Simulation summary

ZnFr2F4 [I4/mmm, No. 139] by r²SCAN -> atomic volume 20.0 Å³/atom
Au3YGe [P4mm, No. 99] by PET-MAD-S 1.6 (machine-learned potential) -> atomic volume 20.2 Å³/atom
R-niobia by SevenNet-l3i5 (machine-learned potential) -> atomic volume 14.7 Å³/atom [lab value: volume = 14.64 Å³/atom (diffraction)]
InCuTi4N2 [P-6m2, No. 187] by LDA -> atomic volume 12.7 Å³/atom
TiNi2P2 [I4/mmm] by r²SCAN -> atomic volume 12.1 Å³/atom
zinc orthostannate [Cmmm, No. 65] by TPSS -> atomic volume 11.9 Å³/atom
In2AuPd [P4/mmm, No. 123] by HSE -> atomic volume 18.7 Å³/atom
KSnH [Ama2], -3% biaxial strain in the (001) plane by HSE (remark: doubtful: the cells may differ in a second way, such as a distortion that only some of them made, so their differences needn't come from the stated change) -> atomic volume 27.7 Å³/atom